First-principles data

r2SCAN run on rock-salt SrSe [Fm-3m], at 2 GPa finished: volume = 29.7 Å³ per atom [experimental value: SrSe (Fm-3m) at ambient pressure: volume = 30.23 Å³/atom (diffraction)]
PBE+D3(BJ) run on hexagonal MoWS4 [P-6m2], at a pressure of 1.5 GPa finished: volume = 16.9 Å³ per atom
MACE-MPA-0 (machine-learned potential) run on CoFe [Imma], -0.8% biaxial strain in the (001) plane finished: volume = 11.5 Å³ per atom [experimental value: unstrained CoFe (Pm-3m): volume = 11.66 Å³/atom (diffraction)]
PBEsol run on TaWRe [Amm2] finished: volume = 15.9 Å³ per atom